| Crystal | Symmetry | System | Functional | Remark | Result | measured |
|---|---|---|---|---|---|---|
| PtLi7 | No. 225 | - | r²SCAN | - | ρ_calc 3.268 g/cm³; average nearest-neighbor distance 2.797 angstrom; unit-cell parameter a 7.912 angstrom; mean distance between the lithium site and the 12 closest atoms 2.797 angstrom | - |
| W2NbAl5 | I4/mmm | - | r²SCAN | - | V/N 15 A^3/atom | - |
| PbSn2ZnTe4 | No. 99 | - | DFT-LDA | doubtful: it includes the strain energy of another functional's geometry | E_form -0.2 eV per atom | - |
| CaSn2 | R-3m | - | SCAN | - | calculated band gap E_g 0.0 eV | - |
| LuNbO4 | P2/c | - | TASK | - | calculated band gap E_g 4.3 eV | - |
| CaAu2GeS2Se2 | No. 18 | - | mBEEF | - | hole effective mass (harmonic mean over directions) 0.682 m₀ | - |
| Gd2B3C2 | No. 65 | - | CHGNet 0.3.0 (machine-learned potential) | - | V/N 12 A^3/atom | - |
| Sc2FeSn4Ge2 | No. 139 | - | GAM | doubtful | density of electronic states g(E) within roughly 0.2 eV on either side of the Fermi level 0.427 states/eV per atom | - |
| In3AsS3 | No. 8 | - | HSE | - | strong-absorption edge at α = 10 × 10⁴ cm⁻¹ 3.074 eV; spectral reflectance at 589 nm 20.70 %; refractive index n (λ = 589 nm) 2.663; k at 589 nm 0.131; refractive index n (λ = 193 nm) 2.352; k at 193 nm 1.754 | - |
| L12-ordered CoPt3 | - | +0.5% uniaxial strain along [001] | MS-PBEl | - | calculated band gap E_g 0.0 eV | - |
| La4In5O13 | No. 55 | - | GGA-PBEsol | - | lowest zone-center optical phonon frequency (negative if imaginary) 40.32 cm⁻¹ | - |
| Mo2CrN | No. 194 | - | HSE | doubtful: it includes the strain energy of another functional's geometry | E_form 0.2 eV per atom | - |
| VTaCTe2 | No. 156 | - | HSE06+D3(BJ) | - | V/N 17 A^3/atom | - |
| CaAg2 | No. 74 | - | r²SCAN | - | calculated band gap E_g 0.0 eV | - |
| Hg2Be2SeTe3 | No. 156 | +2.4% biaxial strain in the (10-10) plane | PET-OMAD-S (machine-learned potential) | - | E(ε) − E(0) 8.531 meV/atom; average of the two in-plane principal stresses (tension taken as positive) 2.135 GPa | - |
| InGaN2 | No. 160 | +2.4% shear strain between [11-20] and [1-100] | HSE06@PBE | - | calculated E_g^dir 1.095 eV | In0.5Ga0.5N (alloy, wurtzite, P63mc): band gap 1.75 eV (film, 295 K, optical absorption) |
| C4H9N5 | No. 15 | -1% biaxial strain in the (001) plane | HSE06+D3 | - | calculated E_g^dir 6.978 eV; E(ε) − E(0) 0.318 meV/atom; average of the two in-plane principal stresses (tension taken as positive) -0.371 GPa | - |
| HfSnPt2S8 | C2/m | - | HSE | - | calculated band gap E_g 1.5 eV | - |
| CoFe6Ni7 | P4/mmm | at 1.5 GPa | r²SCAN | - | unit-cell parameter a 2.496 angstrom; length of lattice vector c 24.77 angstrom; ρ_calc 8.663 g/cm³; average nearest-neighbor distance 2.489 angstrom; mean distance between the cobalt site and the 12 closest atoms 2.475 angstrom | - |
| NaAlSe2 | I-42d | -1.6% uniaxial strain along [110] | r²SCAN | - | calculated E_g^dir 3.369 eV | - |
| RaMnTeO6 | No. 149 | at 6 GPa | PBEsol+SOC | - | magnetic moment per atom 0.3 μB/atom | - |
| Ti3Ru5Al2 | No. 123 | - | r²SCAN | doubtful | density of electronic states g(E) within roughly 0.2 eV on either side of the Fermi level 0.421 states/eV per atom | - |
| Al5Sb3As2 | No. 5 | - | MACE-MPA-0+D3(BJ) (machine-learned potential) | - | lowest zone-center optical phonon frequency (negative if imaginary) 86.41 cm⁻¹ | - |
| SnCd3SeTe3 | Amm2 | - | HSE | - | V/N 33 A^3/atom | - |